Computed values

At the CHGNet 0.3.0 (machine-learned potential) level, CoNi$_5$O$_8$ in F$\bar{4}$3m (+2% (111) biaxial strain, out-of-plane dimension fixed) shows an energy relative to the unstrained cell of 4.606 meV/atom and a mean in-plane stress, positive in tension of 3.391 GPa.
According to HSE06, Cs2SeS2 in Cmc21 (-1% uniaxial strain along [001]) has a theoretical band gap of 2.23 eV.
According to HSE06+D3(BJ), ordered Zr$_{0.5}$Ti$_{0.5}$Te$_3$ in P$\bar{1}$ has a theoretical band gap of 0.00 eV.
According to r²SCAN, Ir7Hg in Fm-3m has a volume of 14.9 Å³/atom.
According to r²SCAN, Nb$_2$V$_2$PdIn in Cmm2 (uniaxial strain ε = -2.4% along [010]) has a lattice constant a of 3.391 Å, a lattice constant b of 13.39 Å, a lattice constant c of 8.561 Å, a density of 8.695 g/cm³, a mean distance to the nearest neighbour of 2.667 Å and a shortest distance from Pd to its first shell of neighbours of 2.687 Å.
At the HSE12s level, FePt$_3$ in I4/mmm ((001) biaxial strain, ε = +0.75%) (remark: doubtful) shows a volume of 14.9 Å³/atom. Experiment gives unstrained FePt3 (Pm-3m) a volume of 14.42 Å³/atom (diffraction).
At the PBEsol+DMFT level, V$_6$CO$_2$ in P$\bar{3}$1m shows a theoretical band gap of 0.00 eV.
According to RPA@r2SCAN, CaO2 in I4/mmm has a formation energy of -2.12 eV/atom. As measured, CaO2 (I4/mmm) has a formation enthalpy of -157.5 kcal/mol (CaC2 type, 298 K).